Simulation summary

Compound, Space group, System, Theory, Volume [Å3/atom], measured
CsScF4, "P4/mmm, tetragonal", -, r2SCAN+rVV10, 18.2, -
Ta2CoB2, P4/mbm, -, PBE, 11.2, -
rhombohedral CsGeCl3, -, -, HSEsol, 31.2, -
Pb6As2S9, "P-3, trigonal", -, r2SCAN, 27.4, -
Cs2GeSi, "C2/c, monoclinic", without spin polarization, r2SCAN, 40.4, -
BaPd3Ga2, "Imma, orthorhombic", without spin polarization, r2SCAN, 19.2, -
CdGeSeBr2, "Cmc21, orthorhombic", -, r2SCAN+rVV10, 27.4, -
ZnCo(SeO3)2, "P21/c, monoclinic", -, r2SCAN+U, 11.4, -
CaSc2I6, P312, -, r2SCAN+rVV10, 36.6, -
BaAl2Te4, "P4/nbm, tetragonal", -, r2SCAN+rVV10, 35.0, volume = 34.77 Å³/atom (diffraction)
Ni6AuZnN2, "Fm-3m, cubic", -, r2SCAN, 10.7, -
Pb2CrO5, C2/m, -, PBE, 17.2, volume = 15.86 Å³/atom (diffraction)